| Compound | Symmetry | System | Theory | Mean atomic volume [Å³ per atom] | expt. |
|---|---|---|---|---|---|
| Mo2N6NbZr3 | Cm | biaxial ε∥ = +0.5%, (010) plane | GGA-PBEsol | 11.3 | - |
| Nd2O6TiZn | P4/mmm | pressure: 5 GPa | GGA-PBEsol | 11.3 | - |
| SrSmNiO4 | Cmcm | - | PBE+U | 12.8 | - |
| α-N4Si3 | - | - | GGA-PBEsol | 10.6 | volume 10.49 Å³/atom (diffraction) |
| MnP-type CrP | - | - | r²SCAN | 12.0 | volume 12.47 Å³/atom (diffraction) |
| C5Nb3W3 | Cm | - | r²SCAN | 11.7 | - |
| In2BAlN4 | I-4 | -2% biaxial strain in the (001) plane | r²SCAN | 11.0 | - |
| GeSnN2 | R-3m | at 7.5 GPa | DFT-LDA | 12.0 | - |
| Co6MgNaSi4 | Imm2 | - | GGA-PBE | 13.2 | - |
| Ni2ZnGe | Fm-3m | - | r²SCAN | 11.8 | - |
| Cu2Se2Tl | I4/mmm | - | GGA-PBEsol | 20.2 | - |
| CuF3P3Ta2 | Cm | - | r²SCAN+rVV10 | 16.3 | - |
| Sr3HfTiO7 | I4mm | +2% biaxial strain in the (110) plane | r²SCAN | 14.2 | - |
| Sn2V | P6222 | - | MACE-MPA-0 (machine-learned potential) | 19.9 | Sn2V (Fddd): volume 20.24 Å³/atom (diffraction) |
| CIn2NTi4 | P-3m1 | -1.5% uniaxial strain parallel to [11-20] | MACE-MPA-0 (machine-learned potential) | 14.8 | - |
| As3In4P | R3m | -1.2% uniaxial strain parallel to [11-20] | GFN1-xTB (tight binding) | 27.6 | - |